DFT results

* C3NH5Cl, 2D slab: HSE electron affinity 2.11 eV
* InTi3O (Cmcm, No. 63), pressure: 3 GPa: GGA-PBEsol volume 14.3 Å³/atom
* In7PAs6 (R3m, No. 160): r2SCAN+rVV10 calculated smallest direct gap 0.150 eV
* Ce2GeCl2 (P-3m1, No. 164): DFT-LDA net moment 0.35 μB/atom
* C8H8ClNO6 (P-1), at 6 GPa: rVV10 mean electron mass 2.03 m_e
* MnLiAs (P4/nmm, No. 129): HSE (remark: not the ground state; doubtful: the result may owe much to the strain of another method's geometry) largest spin moment on one atom 3.840 μB; vs measured: MnLiAs (tetragonal, antiferromagnetic, P4/nmm): ordered moment = 3.72 μB (for Mn, 1.6 K, neutron powder diffraction)
* CuMnWReTa4 (Pmm2, No. 25): GGA-PBEsol volume 15.3 Å³/atom
* HfS3 (P2_1/m, No. 11): HSE06+D3 mean electron mass 0.59 m_e
* Sn2Cd2SiO8 (C2/m, No. 12): r²SCAN energy of formation -1.75 eV/atom
* CdZn2HgTe4 (I-4): Stillinger-Weber (force field) lowest optical phonon at the zone centre (negative if imaginary) 68.68 cm⁻¹
* NbAlCN (P-6m2, No. 187): r²SCAN density 6.085 g/cm³, mean distance to the nearest neighbour 2.124 Å, lattice constant a 3.000 Å, lattice constant c 10.21 Å, mean distance from the Al site to its 6 nearest neighbours 2.101 Å
* Y2ScAlN4 (Pmmm): HSE calculated band gap 1.47 eV